Calculated properties

optB88-vdW predicts that orthorhombic Ca₂TaO₄ in Cmce, No. 64 (on the lattice of Ca2RuO4) has a calculated energy band gap of 0.00 eV.

PET-OMat-S (machine-learned potential) predicts that rhombohedral LuTaP₂Cl₂ in R3̄m, No. 166 (remark: without LO-TO splitting) has a highest phonon wavenumber at q = 0 (without LO–TO splitting) of 347 cm-1.

PBE+D3(BJ) gives W2Mo2SSe7 in P3m1 (-1.6% biaxial strain in the (0001) plane) a calculated E_g^dir of 1.010 eV.

EAM (force field) gives orthorhombic CoAg₂Cu in Pmm2, No. 25 (at 6 GPa) a volume of 14.0 Å^3/atom.

HSE06 gives orthorhombic copper(I) tetrabromoaluminate in Cmmm, No. 65 a calculated E_g^dir of 1.918 eV. Experimentally, CuAlBr4 (P-42c) has an optical gap of 4.39 eV (powder, diffuse reflectance onset).

PBEsol predicts that double perovskite Cs₂NaBiBr₆ has a harmonic mean of the directional hole effective masses of 1.854 mₑ.

PBEsol gives rhombohedral bismuth antimonide in R3m, No. 160 a cell length a of 4.428 Å, a lattice parameter c of 11.36 Å, a calculated density of 8.544 g cm⁻³ and an avg. NN distance r_NN of 2.999 Å. Measurements on BiSb (R-3m) find a density of 8.392 g/cm³ (284.15 K, specific gravity of Bi-Sb alloy).

GFN1-xTB (tight binding) gives a two-dimensional crystal of WMoS₂Se₂ (+2.25% biaxial strain in its plane) an electron band mass of 0.47 mₑ.